Calculated properties

trigonal N5RuTa2V2 (space group P3m1) by HSE06 -> calculated bandgap 0.00 eV
CdSb2 (space group I4122) by SG4 -> calculated bandgap 0.00 eV
trigonal Be5MgS2Te4 (space group P3m1) by vdW-DF2 -> V/N 22.7 Å³ per atom
cubic Ba2O6TaTl (space group Fm-3m) by HSE06+BSE -> refractive index at 589 nm including excitonic effects 2.278
tetragonal Li2MgSb2Zn (space group P-4m2) by BLYP -> elastic stiffness coefficient c13 22.12 GPa, elastic stiffness coefficient c33 64.73 GPa, elastic stiffness coefficient c44 28.27 GPa, Poisson's ratio (Voigt–Reuss–Hill average) 0.217, isotropic aggregate VP 4.227 km s⁻¹, transverse sound velocity vt of the polycrystalline aggregate 2.540 km s⁻¹
monoclinic HgNa2SeSiTe3 (space group Cm) by HSE06 -> formation energy -0.57 eV per atom
monoclinic zirconia (space group P2_1/c) by evGW0@r2SCAN -> calculated bandgap 5.44 eV [measured: band gap 5.5 eV]
rhombohedral Mg2S5Zn3 (space group R3m) by r2SCAN -> εs 7.7
orthorhombic Hf2NbRh6Zn3 (space group Immm), [010] axis strained uniaxially by -0.75% by PBEsol -> minimum optical phonon frequency ω_min at the Γ point (imaginary modes negative) 72.95 cm-1
tetragonal Ga2GeMgN4 (space group I-42m) by r2SCAN+rVV10 -> electron effective mass 0.21 mₑ
Mg2HfZrCu4 (space group P4/mmm) by SCAN+rVV10 -> average DOS within approximately ±0.2 eV of the Fermi level 0.431 states/eV per atom
Cr3Ge (space group Pm-3n) by r2SCAN -> minimum optical phonon frequency ω_min at the Γ point (imaginary modes negative) 159.3 cm-1